Compound & Symmetry & Case & Method & Remark & Result & lab value \\
\hline
As3 Ga1 Ti2 & No. 187 & Cd_Ga, 1 in 4 & DFT (PBE) & - & cell parameter a 3.647 Å; c-axis length 10.05 Å; mean distance between the dopant and its 6 nearest neighbours 2.914 Å; volumetric strain based on volume per atom -1.373 % & - \\
Cd1 Sb2 Sn1 & No. 156 & (112̄0) slab, 4.6 Å film & DFT (PBEsol) & - & ionization potential (IP) 5.03 eV & - \\
ordered Sc₀.₇₅In₀.₂₅N & No. 139 & neutral Va_N (next to 1 In and 5 Sc), 40-atom cell & r2SCAN meta-GGA & - & average nearest-neighbor outward relaxation at the defect site 0.056 Å; max. displacement of host atoms 0.317 Å & - \\
La3 O14 Ta2 Y3 & No. 6 & - & r2SCAN meta-GGA & - & cell parameter a 6.549 Å; b-axis length 7.645 Å; c-axis length 6.576 Å; D_calc 6.827 g/cm^3; average nearest-neighbor distance ⟨d_NN⟩ 2.108 Å; angle β between the conventional lattice vectors a and c 110.3 ° & - \\
monoclinic NbTe2 & C2/m & neutral Nb vacancy (site 1 of 2), 27-atom cell, Nb-rich & DFT (PBEsol) & - & E_form 3.11 eV & - \\
ordered W₀.₅Mo₀.₅N & No. 25 & Sn_Mo, 1 in 8 & DFT (PBEsol) & - & N(E) within ~0.4 eV of E_F 0.520 states/eV per atom & - \\
ordered GeS₀.₅Te₀.₂₅Se₀.₂₅ & No. 8 & - & rev-vdW-DF2 & - & D_calc 4.949 g/cm^3; average nearest-neighbor distance ⟨d_NN⟩ 2.507 Å; cell parameter a 8.909 Å; b-axis length 7.733 Å; c-axis length 11.80 Å; angle β between the conventional lattice vectors a and c 112.1 ° & - \\
Si9C & R3m & neutral Si vacancy (site 6 of 9), 40-atom cell & GFN1-xTB (tight binding) & - & N(E) within ~0.4 eV of E_F 0.215 states/eV per atom & - \\
In1 P3 Sb2 & No. 187 & (112̄0) slab, 4.6 Å film & r2SCAN+D3(BJ) & - & theoretical electronic band gap 0.00 eV & - \\
Zn2SeTe & P3m1 & - & PET-MAD-S 1.6+D3(BJ) (machine-learned potential) & - & VRH shear modulus G 26.09 GPa; polycrystalline Young's modulus (Hill) 67.68 GPa; elastic stiffness constant C11 91.38 GPa; elastic stiffness constant C12 39.36 GPa; elastic stiffness constant C13 32.01 GPa; elastic stiffness constant C33 111.0 GPa & - \\
Al1 N1 & No. 225 & (001) slab, 16.2 Å film & PBE+D4 & - & ionization potential (IP) 4.83 eV & Al1 N1 (P63mc): ionisation energy 9.5 eV (air-exposed epitaxial film, unchanged after sputter and anneal, synchrotron ARUPS) \\
ordered Sn₀.₁₂₅Si₀.₈₇₅C & No. 160 & N_C (site 7 of 8), 4.17% N & SCAN & doubtful & M_tot per cell 0.375 Bohr magnetons; max. atomic spin moment m_s 0.041 Bohr magnetons & - \\
ordered CdS₀.₇₅Te₀.₂₅ & No. 156 & As_S (site 2 of 3), 1 in 12 & DFT (PBEsol) & - & cell parameter a 4.219 Å; c-axis length 14.03 Å; mean distance between the dopant and its 4 nearest neighbours 2.541 Å; volumetric strain based on volume per atom 0.259 % & - \\
B1 N1 & No. 187 & two-dimensional structure, 2 layers & HSE06@PBE & doubtful & ionization potential (IP) 6.68 eV & - \\
Co1 Pd1 & No. 59 & (100) slab, 6.6 Å film & DFT (PBEsol) & - & E_surf 2.13 J m-2 & - \\
O2 Zr1 & No. 62 & (010) slab, 6.8 Å film & AM05 & - & ionization potential (IP) 5.57 eV & - \\
MnP-type IrSi & No. 62 & (100) slab, 5.5 Å film & DFT (PBEsol) & - & work function 5.25 eV & IrSi (Pnma): work function 5.08 eV (photoemission in UHV) \\
ordered Sn₀.₅Si₀.₅SSe & - & two-dimensional structure & DFT (PBEsol) & doubtful: the cell and its end members may not have kept one structure & mixing enthalpy ΔH_mix with respect to SiSSe and SnSSe in the same 2D structure 44.57 meV per atom & - \\
Al1 Ga1 O3 & No. 161 & - & DFT (PBEsol) & - & formation energy -2.55 eV atom⁻¹ & - \\
double perovskite K₂AgSbCl₆ & - & - & PET-OMAD-S (machine-learned potential) & - & average volume per atom 28.8 Å^3/atom & - \\
rock-salt YBi & No. 225 & - & r2SCAN meta-GGA & - & Hill-averaged Poisson ratio 0.244; polycrystalline longitudinal elastic wave velocity v_l 3.697 km s⁻¹; aggregate shear-wave velocity V_S 2.152 km s⁻¹; Θ_D (elastic) 224.9 K & - \\
wakefieldite (YVO₄) & - & - & DFT (PBEsol) & - & ε_s 11.5 & static permittivity 9.9 (polycrystal, microwave dielectric measurement) \\
CuSnO2 & P4mm & - & DFT (PBEsol) & doubtful: it includes the strain energy of another functional's geometry & formation energy -0.81 eV atom⁻¹ & - \\
Ge1 Pb1 S1 Se1 & No. 31 & - & PET-OMat-S (machine-learned potential) & - & formation energy -0.37 eV atom⁻¹ & - \\
HfWVC3 & P3m1 & - & DFT (PBE) & - & cell parameter a 3.126 Å; c-axis length 7.535 Å; D_calc 11.70 g/cm^3; average nearest-neighbor distance ⟨d_NN⟩ 2.171 Å; shortest interatomic contact 2.116 Å & - \\
zinc-blende InSb & No. 216 & Hg_In, 12.5% Hg & DFT (PBEsol) & - & theoretical E_LUMO − E_HOMO 0.000 eV & - \\
Mg2 Si1 & No. 225 & (110) slab, 4.5 Å film & HSE06 hybrid DFT & - & theoretical smallest direct gap 1.113 eV & bulk Mg2 Si1 (Fm-3m): smallest direct gap 2.17 eV \\
Ag2CuAl & P3m1 & - & EAM (force field) & - & average volume per atom 15.8 Å^3/atom & - \\
Hg3Zn2SeTe4 & R3m & (11-20) surface, 4.4 Å film & DFT (PBEsol) & - & theoretical electronic band gap 1.66 eV & - \\
InAlAs2 & Ima2 & neutral Al-on-As antisite (next to 1 Al and 3 In), 32-atom cell, from the pure elements & PBE+D3(BJ) & doubtful: it includes the strain energy of another functional's geometry & E_form 2.67 eV & - \\
ordered AlSe₀.₅S₀.₅ & No. 160 & two-dimensional structure, 2 layers & PBEsol+D3 & doubtful & electron affinity 4.25 eV & - \\
Ge1 N4 Si2 & No. 11 & (010) slab, 7.4 Å film & HSE06 hybrid DFT & - & theoretical electronic band gap 2.30 eV & - \\